Simulation summary

r²SCAN+SOC run on BiThNTe2 (P4/nmm) finished: r2SCAN Eg w/ SOC = 0.00 eV
r²SCAN+SOC run on KPd2Se3 (R-3m) finished: r2SCAN Eg w/ SOC = 0.66 eV
r²SCAN+SOC run on STe (P2₁2₁2₁, no. 19) finished: r2SCAN Eg w/ SOC = 0.97 eV
r²SCAN+SOC run on C20H30Li2N2O12 (P-1) finished: r2SCAN Eg w/ SOC = 2.40 eV
r²SCAN+SOC run on C₈H₁₇BrN₂ (P2₁, no. 4) finished: r2SCAN Eg w/ SOC = 5.18 eV
r²SCAN+SOC run on TlAsF4 (C2) finished: r2SCAN Eg w/ SOC = 4.67 eV
r²SCAN+SOC run on BNH3F3 (Pbca) finished: r2SCAN Eg w/ SOC = 8.73 eV
r²SCAN+SOC run on As₂Ge (Pbam, no. 55) finished: r2SCAN Eg w/ SOC = 0.96 eV; vs expt.: band gap = 1.06 eV
r²SCAN+SOC run on silver mercury fluoride Ag₆HgF₈ (R3̄, no. 148) finished: r2SCAN Eg w/ SOC = 0.31 eV
r²SCAN+SOC run on AcBiPa2O8 (Pmmm) finished: r2SCAN Eg w/ SOC = 2.06 eV
r²SCAN+SOC run on Ca2GaNbO6 (C2/m) finished: r2SCAN Eg w/ SOC = 4.00 eV
r²SCAN+SOC run on C7H7LaN2O8 (P-1) finished: r2SCAN Eg w/ SOC = 3.15 eV
r²SCAN+SOC run on C₂H₆KO₆P (P2₁/c, no. 14) finished: r2SCAN Eg w/ SOC = 5.70 eV
r²SCAN+SOC run on AcNSb₂Sr₃ (Immm, no. 71) finished: r2SCAN Eg w/ SOC = 0.54 eV
r²SCAN+SOC run on BeV2O6 (C2/c) finished: r2SCAN Eg w/ SOC = 2.93 eV
r²SCAN+SOC run on strontium tantalum nitride Sr₂TaN₃ (Cmcm, no. 63) finished: r2SCAN Eg w/ SOC = 1.22 eV
r²SCAN+SOC run on F₄Fr₂O₂Te (C2/m, no. 12) finished: r2SCAN Eg w/ SOC = 3.72 eV
r²SCAN+SOC run on C₉H₇NaO₇ (P1̄, no. 2) finished: r2SCAN Eg w/ SOC = 3.45 eV
r²SCAN+SOC run on (NH₄)₂C₆O₈N₆ (C2/m, no. 12) finished: r2SCAN Eg w/ SOC = 1.13 eV
r²SCAN+SOC run on LiMg2AtO6 (R3) finished: r2SCAN Eg w/ SOC = 1.86 eV
r²SCAN+SOC run on NaTlAgCl3 (P21/m) finished: r2SCAN Eg w/ SOC = 2.69 eV
r²SCAN+SOC run on strontium aluminum arsenide Sr₃Al₂As₄ (Pnnm, no. 58) finished: r2SCAN Eg w/ SOC = 0.99 eV
r²SCAN+SOC run on strontium aluminum phosphide Sr₃Al₂P₄ (C2/c, no. 15) finished: r2SCAN Eg w/ SOC = 1.63 eV
r²SCAN+SOC run on Cu(NH3)Cl (I213) finished: r2SCAN Eg w/ SOC = 2.50 eV